DFT results

1. LiGaF3 (P-31m): r²SCAN volume 13.3 Å³/atom
2. Ge2(SH)2S3 (P-1): r2SCAN+rVV10 volume 20.9 Å³/atom
3. RbSbBrF3 (P-1): r²SCAN volume 22.5 Å³/atom; vs measured: volume = 22.29 Å³/atom (diffraction)
4. CdCl2·2H2O (C2/m): r2SCAN+D4 volume 13.8 Å³/atom
5. Th2AsPo5 (Amm2): r2SCAN+rVV10 volume 32.9 Å³/atom
6. BaSi2O5 (Pmn21), no spin: r²SCAN volume 15.2 Å³/atom; vs measured: BaSi2O5 (Pnma): volume = 15.05 Å³/atom (diffraction)
7. K3AuTe2 (C2/c): r2SCAN+rVV10 volume 37.9 Å³/atom
8. NaLaNb4O12 (Pm): r²SCAN volume 13.5 Å³/atom
9. CaNiSiN (P4/nmm): r²SCAN volume 13.9 Å³/atom
10. AlB2-type vanadium diboride (P6/mmm): r²SCAN volume 7.8 Å³/atom; vs measured: volume = 7.93 Å³/atom (295 K, diffraction)
11. Rb4AgPbBi2 (Pma2): PBEsol volume 40.7 Å³/atom
12. cubic antiperovskite Na3HSe: r2SCAN+rVV10 volume 17.9 Å³/atom
13. Rb2W4O13 (Cmm2): r²SCAN volume 14.6 Å³/atom
14. caesium astatide (Fm-3m): r2SCAN+rVV10 volume 60.0 Å³/atom
15. ZrPtP (P-6m2): PBE volume 17.1 Å³/atom
16. sodium azanide (Fddd): r2SCAN+D3 volume 10.6 Å³/atom; vs measured: volume = 11.79 Å³/atom (diffraction)
17. YPt2Al2 (I4/mmm): PBE volume 18.8 Å³/atom
18. KH2PO3S (Cm): r²SCAN volume 14.4 Å³/atom; vs measured: volume = 14.40 Å³/atom (293 K, diffraction)
19. La3O3(BO3) (Cmc2_1): r²SCAN volume 15.1 Å³/atom
20. BiAuI2Br2 (C2/m): r²SCAN volume 39.3 Å³/atom
21. Zr2NS (P6_3/mmc): r²SCAN volume 15.0 Å³/atom
22. LuSbO4 (I41/a): r²SCAN volume 12.1 Å³/atom
23. K2Mo3As3 (P-6m2): r2SCAN+rVV10 volume 24.4 Å³/atom
24. SrAgBi (P63/mmc): r²SCAN volume 30.3 Å³/atom; vs measured: volume = 29.10 Å³/atom (diffraction)